How well do first-principles methods describe CaMg2Ni9 (R-3m)?

Lattice constant c: calculated: PBE 23.5 Å | lab: 23.787 Å (LaMg2Ni9 type); 23.787 Å
Lattice constant a: calculated: PBE 4.851 Å | lab: 4.925 Å (LaMg2Ni9 type); 4.905 Å (PuNi3 type)